Compound, Symmetry, System, Functional, Result, measured
tetragonal GdNiCu₈Ge₂, I4₁/amd, -, PBE+U, lattice constant a 10.10 Å; lattice constant c 6.595 Å, -
monoclinic Ni₂GeSi, P2₁, (001)-plane biaxial strain: +2%, DFT-PBEsol, lattice constant a 4.678 Å; lattice constant b 4.616 Å; lattice constant c 4.474 Å; density 7.500 g/cm³; mean distance to the nearest neighbour 2.376 Å; shortest distance from Si to its first shell of neighbours 2.348 Å, -
V2InC, P63/mmc, -, DFT (r2SCAN), lattice constant a 3.008 Å; lattice constant c 13.54 Å; density 7.160 g/cm³; mean distance to the nearest neighbour 2.250 Å; shortest distance from In to its first shell of neighbours 2.907 Å; longest distance from In to its first shell of neighbours 3.008 Å, -
monoclinic TiWO₅, Pm, uniaxially strained by -1.2% along [001], DFT-PBEsol, lattice constant a 6.143 Å; lattice constant b 3.709 Å; lattice constant c 7.247 Å; density 6.277 g/cm³; mean distance to the nearest neighbour 1.862 Å; shortest distance from W to its first shell of neighbours 1.777 Å, -
orthorhombic CdHgV₂O₇, Ima2, -, PBE+U, lattice constant a 7.025 Å; lattice constant b 10.26 Å; lattice constant c 7.481 Å, -
tetragonal FeGa₃, P4₂/mnm, (001)-plane biaxial strain: +3%, DFT-PBE, lattice constant a 6.455 Å; lattice constant c 6.367 Å; density 6.636 g/cm³; mean distance to the nearest neighbour 2.415 Å; shortest distance from Ga to its first shell of neighbours 2.407 Å; longest distance from Ga to its first shell of neighbours 2.509 Å, "unstrained FeGa3 (P42/mnm): a = 6.26, c = 6.58 Å (diffraction)"
trigonal Sc₃InAl₂N₆, P3m1, -, DFT-PBEsol, lattice constant a 3.092 Å; lattice constant c 15.15 Å; density 5.134 g/cm³; mean distance to the nearest neighbour 2.167 Å; shortest distance from Sc to its first shell of neighbours 2.189 Å; longest distance from Sc to its first shell of neighbours 2.214 Å, -
monoclinic Ni₄SiGe₃, Pm, (010)-plane biaxial strain: -2.25%, DFT-PBEsol, lattice constant a 5.161 Å; lattice constant b 3.507 Å; lattice constant c 5.567 Å; density 7.923 g/cm³; mean distance to the nearest neighbour 2.299 Å; shortest distance from Si to its first shell of neighbours 2.251 Å, -
WTiCSi, R3m, -, DFT-PBE, lattice constant a 3.070 Å; lattice constant c 19.34 Å; density 8.580 g/cm³; mean distance to the nearest neighbour 2.252 Å, -
tetragonal LuNbO₄, P-4m2, -, DFT-PBE, lattice constant a 3.574 Å; lattice constant c 5.414 Å; density 7.969 g/cm³; mean distance to the nearest neighbour 2.076 Å, -
PdNi2, Immm, no spin, DFT-PBE, lattice constant a 2.657 Å; lattice constant b 3.528 Å; lattice constant c 7.944 Å; density 9.980 g/cm³; mean distance to the nearest neighbour 2.545 Å, -
Co2Ni2SiGe, P-6m2, at 6 GPa, DFT-PBE, lattice constant a 3.930 Å; lattice constant c 4.934 Å; density 8.456 g/cm³; mean distance to the nearest neighbour 2.321 Å; shortest distance from Co to its first shell of neighbours 2.269 Å; longest distance from Co to its first shell of neighbours 2.592 Å, -
monoclinic NaFeTi₂F₁₁, C2/m, -, PBE+U, lattice constant a 8.982 Å; lattice constant b 6.633 Å; lattice constant c 7.491 Å; β of the conventional cell 115.5 °, -
TbCrSi3, Cmmm, -, DFT-PBE, lattice constant a 3.900 Å; lattice constant b 22.44 Å; lattice constant c 3.985 Å, -
hexagonal InGaAlN₃, P6₃mc, -, DFT (r2SCAN), lattice constant a 3.266 Å; lattice constant c 16.10 Å; density 5.661 g/cm³; mean distance to the nearest neighbour 1.943 Å, -
ZrTiN2, P4/mmm, +1.5% uniaxial strain along [001], DFT-PBE, lattice constant a 3.143 Å; lattice constant c 4.505 Å; density 6.236 g/cm³; mean distance to the nearest neighbour 2.222 Å; shortest distance from Ti to its first shell of neighbours 2.222 Å; longest distance from Ti to its first shell of neighbours 2.252 Å, -
tetragonal FeCo₂Pd, P4mm, (110)-plane biaxial strain: +3.6%, DFT-PBE, lattice constant a 2.624 Å; lattice constant c 7.375 Å; density 9.189 g/cm³; mean distance to the nearest neighbour 2.484 Å; shortest distance from Fe to its first shell of neighbours 2.508 Å; longest distance from Fe to its first shell of neighbours 2.783 Å, -
tetragonal MgZnO₂, P-4m2, -, DFT (LDA), lattice constant a 3.193 Å; lattice constant c 8.909 Å; density 4.448 g/cm³; mean distance to the nearest neighbour 1.945 Å, -
tetragonal MnFe₂Ni₉, P4/mmm, -, DFT-PBEsol, lattice constant a 3.496 Å; lattice constant c 10.48 Å; density 9.007 g/cm³; mean distance to the nearest neighbour 2.457 Å; shortest distance from Mn to its first shell of neighbours 2.472 Å; longest distance from Mn to its first shell of neighbours 2.494 Å, -
monoclinic ZrNbRu₂Si₂, Pm, external pressure of 2 GPa, DFT (r2SCAN), lattice constant a 6.535 Å; lattice constant b 3.741 Å; lattice constant c 11.15 Å; density 8.082 g/cm³; mean distance to the nearest neighbour 2.532 Å; shortest distance from Nb to its first shell of neighbours 2.655 Å, -
monoclinic CuCo₂AlO₄, C2/m, (001)-plane biaxial strain: +1.5%, DFT-PBEsol, lattice constant a 11.68 Å; lattice constant b 2.880 Å; lattice constant c 4.825 Å; density 5.647 g/cm³; mean distance to the nearest neighbour 1.889 Å; shortest distance from Al to its first shell of neighbours 1.884 Å, -
monoclinic Mn₂P₂S₃Se₃, Cm, (001)-plane biaxial strain: -0.5%, rev-vdW-DF2, lattice constant a 6.134 Å; lattice constant b 10.63 Å; lattice constant c 6.890 Å; density 3.909 g/cm³; mean distance to the nearest neighbour 2.200 Å; shortest distance from P to its first shell of neighbours 2.047 Å, -
TaNb4N5, P-6m2, -2.4% biaxial strain in the (11-20) plane, DFT (r2SCAN), lattice constant a 2.909 Å; lattice constant c 14.05 Å; density 9.850 g/cm³; mean distance to the nearest neighbour 2.184 Å; shortest distance from Ta to its first shell of neighbours 2.180 Å; longest distance from Ta to its first shell of neighbours 2.208 Å, -
VSnSe4, P3m1, -1% biaxial strain in the (0001) plane, PBE+D3(BJ), lattice constant a 3.608 Å; lattice constant c 11.91 Å; density 6.005 g/cm³; mean distance to the nearest neighbour 2.603 Å; shortest distance from Se to its first shell of neighbours 2.533 Å; longest distance from Se to its first shell of neighbours 2.674 Å, -